Compound & Space group & Functional & Result & lab value \\
\hline
Zr2TlN & P63/mmc & DFT (r2SCAN) & Drude plasma frequency calculated with r2SCAN 3.65 eV; r2SCAN resistivity of a square wire of width 8 nm at 300 K 62.4 μΩ-cm; phonon-limited resistivity at 77 K from the Ziman formula (r2SCAN) 6.06 μΩ-cm; phonon-limited temperature coefficient of resistivity α (300 K) 0.39 % per K; Drude relaxation time at 300 K (r2SCAN) 8.5 fs; ratio of the largest to the smallest principal resistivity calculated with r2SCAN 1.2 & - \\
Rh$_3$InPbS$_2$ & R$\bar{3}$m & DFT (r2SCAN) & Drude plasma frequency calculated with r2SCAN 1.99 eV; r2SCAN resistivity of a square wire of width 8 nm at 300 K 108.2 μΩ-cm; phonon-limited resistivity at 77 K from the Ziman formula (r2SCAN) 14.02 μΩ-cm; phonon-limited temperature coefficient of resistivity α (r2SCAN, 300 K) 0.36 % per K; τ$_{Drude}$(300 K) 16.0 fs; ratio of the largest to the smallest principal resistivity calculated with r2SCAN 2.19 & - \\
ZrSiS & P4/nmm & DFT (r2SCAN) & Drude plasma frequency calculated with r2SCAN 2.52 eV; r2SCAN resistivity of a square wire of width 8 nm at 300 K 60.2 μΩ-cm; phonon-limited resistivity at 77 K from the Ziman formula (r2SCAN) 1.42 μΩ-cm; phonon-limited temperature coefficient of resistivity α (r2SCAN, 300 K) 0.42 % per K; Drude relaxation time at 300 K (r2SCAN) 39.8 fs; electrical resistivity anisotropy ratio (max/min) 7.42 & plasma energy 1.08 eV (along c, 295 K, polarised reflectivity) \\
LiRhSb & P4/nmm & DFT (r2SCAN) & Drude plasma frequency calculated with r2SCAN 4.19 eV; r2SCAN resistivity of a square wire of width 8 nm at 300 K 55.8 μΩ-cm; phonon-limited resistivity at 77 K from the Ziman formula (r2SCAN) 8.79 μΩ-cm; phonon-limited temperature coefficient of resistivity α (r2SCAN, 300 K) 0.353 % per K; Drude relaxation time at 300 K (r2SCAN) 6.1 fs; electrical resistivity anisotropy ratio (max/min) 1.38 & - \\
delafossite CoPtO$_2$ & - & DFT (r2SCAN) & Drude plasma frequency calculated with r2SCAN 4.81 eV; r2SCAN resistivity of a square wire of width 8 nm at 300 K 8.1 μΩ-cm; phonon-limited resistivity at 77 K from the Ziman formula (r2SCAN) 0.65 μΩ-cm; phonon-limited temperature coefficient of resistivity α (300 K) 0.36 % per K; Drude relaxation time at 300 K (r2SCAN) 55.8 fs; ratio of the largest to the smallest principal resistivity calculated with r2SCAN 1427.48 & - \\
Y$_3$PbC & Pm$\bar{3}$m & DFT (r2SCAN) & Drude plasma frequency calculated with r2SCAN 3.21 eV; r2SCAN resistivity of a square wire of width 8 nm at 300 K 64.5 μΩ-cm; phonon-limited resistivity at 77 K from the Ziman formula (r2SCAN) 5.17 μΩ-cm; phonon-limited temperature coefficient of resistivity α (r2SCAN, 300 K) 0.38 % per K; Drude relaxation time at 300 K (r2SCAN) 14.2 fs; ratio of the largest to the smallest principal resistivity calculated with r2SCAN 1 & - \\
Ba$_3$Al$_2$Si$_2$ & Immm & DFT (r2SCAN) & Drude plasma frequency calculated with r2SCAN 2.13 eV; r2SCAN resistivity of a square wire of width 8 nm at 300 K 53.3 μΩ-cm; phonon-limited resistivity at 77 K from the Ziman formula (r2SCAN) 14.65 μΩ-cm; phonon-limited temperature coefficient of resistivity α (r2SCAN, 300 K) 0.36 % per K; τ$_{Drude}$(300 K) 12.3 fs; ratio of the largest to the smallest principal resistivity calculated with r2SCAN 22.59 & - \\
Y$_2$HgH$_2$ & I4/mmm & DFT (r2SCAN) & Drude plasma frequency calculated with r2SCAN 4.02 eV; r2SCAN resistivity of a square wire of width 8 nm at 300 K 33.4 μΩ-cm; phonon-limited resistivity at 77 K from the Ziman formula (r2SCAN) 6.44 μΩ-cm; phonon-limited temperature coefficient of resistivity α (r2SCAN, 300 K) 0.354 % per K; Drude relaxation time at 300 K (r2SCAN) 10.0 fs; electrical resistivity anisotropy ratio (max/min) 2.06 & - \\